## RbCuF₄ (#140)
DFT-r2SCAN results
volume: 17 Å³/atom

## VOF (P21/c)
r²SCAN+U results
volume: 11 Å³/atom

## YMgPd₂ (#225)
DFT-r2SCAN results
volume: 19 Å³/atom

## SiP₂ (#111)
r²SCAN+rVV10 results
volume: 18 Å³/atom
expt.: SiP2 (Pa-3): volume 15.28 Å³/atom (diffraction)

## TlScF4 (C2/c)
r²SCAN+rVV10 results
volume: 16 Å³/atom

## Li5CSe2 (Immm)
DFT-r2SCAN results
volume: 17 Å³/atom

## α-CoSO₄
DFT-r2SCAN results
volume: 11 Å³/atom
expt.: CoSO4 (Pnma): volume 11.45 Å³/atom (diffraction)

## U₂CP (#194)
DFT-r2SCAN results
volume: 19 Å³/atom

## BeClF (P212121)
DFT-r2SCAN results
volume: 16 Å³/atom

## Y₅Si₃ (#193)
DFT-r2SCAN results
volume: 25 Å³/atom

## Eu₂ON (#123)
DFT-r2SCAN results
volume: 16 Å³/atom

## LuHBr₂ (#194)
DFT-PBE results
volume: 25 Å³/atom